Calculated properties

LAK predicts that CuNiRh (space group P3m1, No. 156) has a density of states within about 0.2 eV of the Fermi level of 0.517 states/eV per atom, a mean Fermi velocity of 5.769 10⁵ m/s, a spin polarisation near the Fermi level of -26.25 % and a largest spin moment on one atom of 0.972 μB.
DFT (PBE) predicts that AgCoW$_2$ (space group Pmmm, No. 47) has a density of states within about 0.2 eV of the Fermi level of 0.912 states/eV per atom, a mean Fermi velocity of 3.356 10⁵ m/s, a spin polarisation near the Fermi level of 20.31 %, a Drude plasma energy (mean over directions) of 5.275 eV and a resistivity times mean free path, ρλ (mean over directions) of 8.128 10⁻¹⁶ Ω m².
WC predicts that RuCo2Ni (space group P-6m2) has a density of states within about 0.2 eV of the Fermi level of 1.160 states/eV per atom, a mean Fermi velocity of 2.920 10⁵ m/s, a spin polarisation near the Fermi level of -34.95 % and a largest spin moment on one atom of 1.431 μB.
DFT (PBE) predicts that Mo$_2$W$_2$Nb (space group Fmm2, No. 42) (+1.5% (001) biaxial strain) has a density of states within about 0.2 eV of the Fermi level of 0.497 states/eV per atom, an energy relative to the unstrained cell of 9.118 meV/atom and a mean in-plane stress, positive in tension of 5.843 GPa.
r2SCAN meta-GGA gives TaTiSiGe (space group Pmmm, No. 47) (-1% (001) biaxial strain) a density of states within about 0.2 eV of the Fermi level of 0.430 states/eV per atom, an energy relative to the unstrained cell of 2.081 meV/atom and a mean in-plane stress, positive in tension of -2.032 GPa.
DFT (PBEsol) gives LiVTe2 (space group R-3m) a density of states within about 0.2 eV of the Fermi level of 0.972 states/eV per atom, a mean Fermi velocity of 1.124 10⁵ m/s, a spin polarisation near the Fermi level of 95.54 % and a largest spin moment on one atom of 2.050 μB.
DFT (PBE) gives Pb$_3$Zr (space group I4/mmm, No. 139) a density of states within about 0.2 eV of the Fermi level of 0.641 states/eV per atom.
r2SCAN meta-GGA predicts that AgCo$_3$ (space group P-6m2, No. 187) has a density of states within about 0.2 eV of the Fermi level of 0.792 states/eV per atom, a mean Fermi velocity of 3.263 10⁵ m/s, a spin polarisation near the Fermi level of -67.80 % and a largest spin moment on one atom of 1.932 μB.
Measurements on PtCo (P4/mmm) find an ordered moment of 1.7 μB (for Co, on a powder). DFT (PBE) gives fct PtCo a density of states within about 0.2 eV of the Fermi level of 1.054 states/eV per atom, a mean Fermi velocity of 3.899 10⁵ m/s, a spin polarisation near the Fermi level of -62.56 % and a largest spin moment on one atom of 1.832 μB.
SCAN gives CuS (space group Fm-3m) a density of states within about 0.2 eV of the Fermi level of 0.491 states/eV per atom and a mean Fermi velocity of 7.980 10⁵ m/s.
vdW-DF-cx predicts that YRe2SiC (space group Cmcm) has a density of states within about 0.2 eV of the Fermi level of 0.446 states/eV per atom.
DFT (PBEsol) gives an atomically thin sheet of Zr$_2$PtHfTe$_8$ a density of states within about 0.2 eV of the Fermi level of 0.341 states/eV per atom.
DFT (PBEsol) predicts that InHf$_2$C MAX phase has a density of states within about 0.2 eV of the Fermi level of 0.245 states/eV per atom.
LDA+SOC gives D022 Al$_3$Hf (space group I4/mmm, No. 139) a density of states within about 0.2 eV of the Fermi level of 0.325 states/eV per atom and a mean Fermi velocity of 6.295 10⁵ m/s.
DFT (PBE) predicts that Sn$_2$Cu$_3$Ag$_3$ (space group R-3m, No. 166) has a density of states within about 0.2 eV of the Fermi level of 0.246 states/eV per atom.
r2SCAN meta-GGA predicts that Ga$_2$InTl$_3$C$_3$ (space group P-62m, No. 189) has a density of states within about 0.2 eV of the Fermi level of 0.258 states/eV per atom.